DFT results

formula & symmetry & case & functional & volume [Å³/atom] & experiment \\
\hline
CrSn9O20 & C2/m & - & PBE+U & 12.3 & - \\
TiPtSi & F-43m & -1.6% biaxial strain in the (001) plane & SevenNet-0 (machine-learned potential) & 17.0 & - \\
Ag₃Co₃Sn₂ & P4mm & - & PBEsol & 15.4 & - \\
Sr2CaHf2O7 & I4mm & at 1.5 GPa & PBE & 14.5 & - \\
PdNi₂ & Immm & (010) in-plane biaxial strain of +2% & SevenNet-l3i5 (machine-learned potential) & 12.6 & - \\
Ni2Cu3 & C2/m & -1.5% biaxial strain in the (001) plane & EAM (force field) & 11.5 & - \\
PtSe & P4₂/mmc & - & r²SCAN+rVV10 & 21.4 & - \\
ordered CdS₀.₆Se₀.₄ & R3m & at 8 GPa & vdW-DF2 & 25.7 & - \\
LaVSn₂O₇ & Cmme & - & PBE+U & 13.4 & - \\
LiAlBiNbO₆ & Pm & - & MACE-MPA-0+D3(BJ) (machine-learned potential) & 12.2 & - \\
Ga4TeSeS2 & P3m1 & -1.6% biaxial strain in the (0001) plane & LDA & 23.2 & - \\
ordered Sn₀.₅Ge₀.₅O₂ & I4₁md & (001) in-plane biaxial strain of +1.5% & rigid-ion Morse (force field) & 10.9 & - \\
CuNi₃Zn₄ & I4/mmm & (001) in-plane biaxial strain of -0.8% & PET-OMat-S (machine-learned potential) & 12.2 & - \\
copper aluminum sulfide & P6₃/mmc & - & PBEsol & 18.2 & CuAlS2 (I-42d): volume = 18.38 Å³/atom (diffraction) \\
AuCrTe₂ & P-3m1 & (11-20) in-plane biaxial strain of -1% & PBE & 23.7 & - \\
Nb2CN & P-3m1 & - & PBEsol & 10.7 & - \\